Computed values

Calculations on the manganese niobium sulfide MnNb3S6 (P6_322) with r²SCAN yield a bulk elastic modulus of 75 GPa.
Calculations on the cerium iridium phosphide CeIr2P2 (P4/nmm) with r²SCAN yield a bulk elastic modulus of 189 GPa.
Calculations on antiperovskite manganese copper nitride with r²SCAN yield a bulk elastic modulus of 133 GPa.
Calculations on zinc-blende Sn0.5Ge0.5 with r²SCAN yield a bulk elastic modulus of 54 GPa.
With r²SCAN, we obtain for the titanium tin oxide Ti3Sn7O20 (Cmmm) a bulk elastic modulus of 213 GPa.
Calculations on the lanthanum indium silicide La2InSi2 (Pbam) with r²SCAN+rVV10 yield a bulk elastic modulus of 67 GPa.
With r²SCAN+U+rVV10, we obtain for the lithium molybdenum oxide LiMo2O4 (Imma) a bulk elastic modulus of 92 GPa.
With r²SCAN, we obtain for intermetallic Sm2Cr2Fe15 (R-3m) a bulk elastic modulus of 134 GPa.
With r²SCAN+D4, we obtain for Sc2GeI2 (R-3m) a bulk elastic modulus of 28 GPa.
With r²SCAN+rVV10, we obtain for triclinic disilver dimolybdate a bulk elastic modulus of 71 GPa.
Calculations on ZrSiS (P4/nmm) with r²SCAN yield a bulk elastic modulus of 133 GPa. Experiment gives it a bulk modulus of 141 GPa (tetragonal PbFCl-type, high-pressure synchrotron XRD).
With r²SCAN+rVV10, we obtain for aluminium telluride (Cc) a bulk elastic modulus of 30 GPa.
With r²SCAN+rVV10, we obtain for Ruddlesden-Popper dibarium stannate (I4/mmm) a bulk elastic modulus of 115 GPa.
Calculations on the zirconium zinc antimonide Zr2ZnSb3 (P-4m2) with r²SCAN yield a bulk elastic modulus of 94 GPa.
Calculations on Ti4CO (I4_1md) with r²SCAN yield a bulk elastic modulus of 196 GPa.
With r²SCAN, we obtain for Sc7Ir2S2 (Imm2) a bulk elastic modulus of 98 GPa.
Calculations on the calcium zinc oxide Ca3ZnO4 (R-3c) with r²SCAN yield a bulk elastic modulus of 109 GPa.
Calculations on Y2MgAg3 (P-3m1) with r²SCAN yield a bulk elastic modulus of 70 GPa.
With r²SCAN, we obtain for Cu2HgGeTe2S2 (C2) a bulk elastic modulus of 61 GPa.
With r²SCAN, we obtain for Th5GeAs4 (Immm) a bulk elastic modulus of 103 GPa.
Calculations on intermetallic LaCu2In2 (C2/m) with GGA-PBEsol yield a bulk elastic modulus of 78 GPa.
With r²SCAN+rVV10, we obtain for ThGeS (I4/mmm) a bulk elastic modulus of 109 GPa.
With r²SCAN, we obtain for the strontium praseodymium iridium germanide SrPr3Ir2Ge6 (P6/mmm) a bulk elastic modulus of 85 GPa.
With r²SCAN, we obtain for intermetallic Li4Sn (R-3m) a bulk elastic modulus of 26 GPa.